DFT results

Calculations on the cadmium manganese oxide Cd2Mn3O8 [C2/m, monoclinic] with r2SCAN+U yield a ρ of 5.86 g cm⁻³ and a decomposition energy ΔEd (compound minus competing phases) of -43 meV per atom.
Calculations on the thorium tin sulfide ThSn2S4 [I-42d, tetragonal] with r2SCAN+rVV10 yield a magnetization M of 0.00 μ_B/atom.
With r2SCAN, we obtain for the praseodymium ruthenium iodide Pr3Ru3I [P-62m, hexagonal] a volume of 30.0 Å³ per atom.
Calculations on the silver bismuth sulfide AgBi3S5 [C2/m, monoclinic] with PBEsol yield a ρ of 6.89 g cm⁻³. Experiment gives it a density of 6.8 g/cm³ (pavonite, calculated from X-ray cell).
With r2SCAN, we obtain for intermetallic Ho4OsZn3 [P4/mmm, tetragonal] a volume of 21.2 Å³ per atom.
With r2SCAN, we obtain for intermetallic Gd2PtTl [P4/mmm, tetragonal] a volume of 25.4 Å³ per atom.
Calculations on TlSbO3 [Pbcm, orthorhombic] with r2SCAN+rVV10 yield a volume of 16.8 Å³ per atom. In the lab, TlSbO3 (P6322) shows a volume of 17.40 Å³/atom (diffraction).
With HSE06, we obtain for B2O2NH [Cc, monoclinic] a volume of 11.0 Å³ per atom.
With r2SCAN+U, we obtain for Ni2MnTeO6 [R3] a ρ of 6.06 g cm⁻³ and a decomposition energy ΔEd (compound minus competing phases) of 13 meV per atom.
Calculations on the vanadium iridium antimonide V6IrSb [Pm-3, cubic] with r2SCAN yield a magnetization M of 0.00 μ_B/atom.
Calculations on LuHfHO3 [P21, monoclinic] with PBE yield a computed Eg of 3.38 eV.
Calculations on Cs2AgICl6 [I4/mmm, tetragonal] with DD-r2SCANH with spin-orbit coupling yield a smallest vertical gap relative to the band gap Eg, both from DD-r2SCANH of 0.07 eV.